DFT results

[DFT (PBE)] ordered GaSc₁.₅Al₀.₅BN₄ in C2: mean atomic volume = 10.6 A^3/atom
[DFT (PBE)] W2CrReO12 in I4/mmm: mean atomic volume = 13.5 A^3/atom
[PET-OMAD-S (machine-learned potential)] PdSe in P6₃/mmc: mean atomic volume = 17.8 A^3/atom; vs observed: PdSe (P42/mbc): volume = 19.50 Å³/atom (153 K, diffraction)
[DFT-LDA] Zn6P3I2Br in P31m: mean atomic volume = 23.8 A^3/atom